Calculated properties

PBE predicts that Ta3Nb2VN6 (Pm) (-3% biaxial strain in the (100) plane, other dimensions held) has a density of electronic states g(E) within roughly 0.4 eV on either side of the Fermi level of 0.116 states/eV per atom, an E(ε) − E(0) of 51.79 meV/atom and a mean in-plane normal stress in the tension-positive convention of -27.73 GPa.
SevenNet-l3i5 (machine-learned potential) predicts that Ta4CrC5 (tantalum chromium carbide) (R-3m, #166) (remark: without LO-TO splitting) has an ω_max(Γ) of 631 cm⁻¹.
MACE-MPA-0 (machine-learned potential) predicts that fluorite-type Al2Cu (Fm-3m, #225) (initially in the Fm-3m phase) has an average volume per atom of 16.2 Å³ per atom. Experimentally, Al2Cu (I4/mcm) has a volume of 14.96 Å³/atom (diffraction).
r2SCAN predicts that ordered Sn0.2Si0.8C (R3m, #160) has an electron effective mass of 0.39 m_e.